Simulation summary

Ga6N3P2As (Pm, No. 6) was studied in DFT-HSE06 (remark: doubtful: it includes the strain energy of another functional's geometry), where its formation energy equals -0.3 eV per atom.

Within PET-OMat-S (machine-learned potential), Rb2MnBr2Cl2 (Cmm2) (2 + 2 superlattice) (remark: not the ground state) is found to have a formation energy of -1.6 eV per atom.

Within mBEEF, Au8CuAgIn2 (Pmmm, No. 47) (1/1 superlattice) is found to have a DOS within ~0.4 eV of EF of 0.298 states/eV per atom.

Within r2SCAN+rVV10, NbPt2 (Immm) is found to have a DOS within ~0.4 eV of EF of 0.532 states/eV per atom.

MoWRhCo (Pmmm, No. 47) (1/1 superlattice) was studied in BEEF-vdW (remark: doubtful: it includes the strain energy of another functional's geometry), where its formation energy equals 0.0 eV per atom.

Zn4SSeTe2 (I-4, No. 82) was studied in DFT-r2SCAN, where its hole conductivity effective mass (directional harmonic mean) equals 0.323 m0.

ordered Mo1.5W1.5Ge (R-3, No. 148) (2/2 superlattice) was studied in r2SCAN-L, where its DOS within ~0.4 eV of EF equals 0.484 states/eV per atom.

ordered Sc0.5In0.5N (Cmmm, No. 65) (1/1 superlattice) was studied in DFT-HSE06, where its ρ equals 5.004 g/cc, its average nearest-neighbour interatomic distance equals 2.106 Å, its unit cell dimension a equals 8.358 Å, its b equals 8.410 Å, its cell parameter along the c axis equals 3.546 Å and its mean In–neighbor distance (4 nearest neighbors) equals 2.165 Å.

Within PET-OMat-S (machine-learned potential), Ti2Al2N (R-3m, No. 166) is found to have a formation energy of -0.9 eV per atom.

Within r2SCAN+rVV10, MnSnNi6 (P4/mmm, No. 123) (1/1 superlattice) (remark: doubtful) is found to have a cell volume per atom of 12 Å³/atom.

ZrSnSe4 (I-4, No. 82) was studied in PET-OMat-S (machine-learned potential) (remark: doubtful: it relaxed to a cell whose proportions differ from the given one's by over 8%), where its single-crystal elastic constant C44 equals 7.80 GPa, its ν_VRH equals 0.243, its polycrystalline P-wave velocity equals 1.908 km s⁻¹, its transverse wave speed cT in a polycrystalline solid equals 1.111 km s⁻¹ and its θD from the mean sound velocity equals 112.4 K.

Ni2BC (Amm2, No. 38) (1/1 superlattice) was studied in PET-OMat-S (machine-learned potential), where its G_Hill equals 59.32 GPa, its Hill-averaged Young's modulus equals 162.9 GPa, its highest Γ-point phonon frequency of the simulation cell equals 1029 1/cm, its ν_VRH equals 0.373, its polycrystalline P-wave velocity equals 6.400 km s⁻¹ and its transverse wave speed cT in a polycrystalline solid equals 2.878 km s⁻¹.

Within DFT-PBEsol, Fe6ScAlN (P4/mmm, No. 123) (2/2 superlattice) is found to have a cell volume per atom of 11 Å³/atom.

Mg2TiGeO6 (Amm2, No. 38) (2/2 superlattice) was studied in DFT-PBEsol, where its electron band mass equals 1.30 m0.

Within r2SCAN+SOC, Ti6AlSn (P-6m2, No. 187) (1/1 superlattice) (remark: doubtful: it includes the strain energy of another functional's geometry) is found to have a formation energy of -0.3 eV per atom.

An atomically thin sheet of SnAt2 (parallel bilayer, At-on-At stacking) was studied in r2SCAN+rVV10, where its ionization potential (IP) equals 5.4 eV.

Within DFT-PBEsol, UAsS (P4/nmm, No. 129) is found to have a unit cell dimension a of 3.801 Å, a cell parameter along the c axis of 7.925 Å, a ρ of 10.01 g/cc, an average nearest-neighbour interatomic distance of 2.723 Å and a mean As–neighbor distance (8 nearest neighbors) of 2.846 Å. In experiments on it, a = 3.884, c = 8.176 Å (X-ray powder diffraction) and the density is 9.326 g/cm³ (PbFCl type, X-ray diffraction).

Within DFT-PBEsol, A15 Mo3Al (Pm-3n, No. 223) is found to have a DOS within ~0.4 eV of EF of 0.431 states/eV per atom.

MnPtSe2S2 (Cm, No. 8) (1/1 superlattice) was studied in r2SCAN+rVV10, where its formation energy equals -0.6 eV per atom.

Ba3PtPd4Au4 (P2, No. 3) (2/2 superlattice) was studied in DFT-r2SCAN, where its formation energy equals -0.6 eV per atom.

FeMoCoPt (P4/mmm, No. 123) (2/2 superlattice) was studied in PET-OMat-S (machine-learned potential), where its cell volume per atom equals 13 Å³/atom.

Within DFT-HSE06, PbCu2O3 (Pmmn, No. 59) (remark: doubtful: it relaxed to a cell whose proportions differ from the given one's by over 8%) is found to have a cell volume per atom of 16 Å³/atom.

Ga4TeSeS2 (P3m1, No. 156) (1/1 superlattice) was studied in vdW-DF-cx (remark: doubtful: it includes the strain energy of another functional's geometry), where its formation energy equals -0.5 eV per atom.

Within SCAN+rVV10, Cu3Ni3Sn2 (P-6m2, No. 187) (1/1 superlattice) is found to have a DOS within ~0.4 eV of EF of 0.514 states/eV per atom.